r²SCAN gives tetragonal ZrCu2Pb2 (I4/mmm) (lattice fixed to that of ZrCu2Ge2) (remark: without LO-TO splitting) an ω_max(Γ) of 304 cm^-1.
PET-OMAD-S (machine-learned potential) gives In4GaAs5 (Imm2) (-2% uniaxial strain along [100]) (remark: without LO-TO splitting) an ω_max(Γ) of 241 cm^-1. In the lab, unstrained In0.8Ga0.2As (alloy, F-43m) shows a highest zone-centre phonon of 250 cm⁻¹ (far-infrared reflectivity).
HSE06 gives rhombohedral Hf2GaAl3 (R-3m) (remark: without LO-TO splitting) an ω_max(Γ) of 476 cm^-1.
SevenNet-l3i5 (machine-learned potential) predicts that rutile vanadium(IV) oxide (P42/mnm) (at a pressure of 5 GPa) (remark: without LO-TO splitting) has an ω_max(Γ) of 732 cm^-1. Experimentally, VO2 (low-temperature phase, P21/c) at ambient pressure has a highest zone-centre phonon of 710 cm⁻¹ (infrared-active, E perpendicular to a_m, infrared spectroscopy).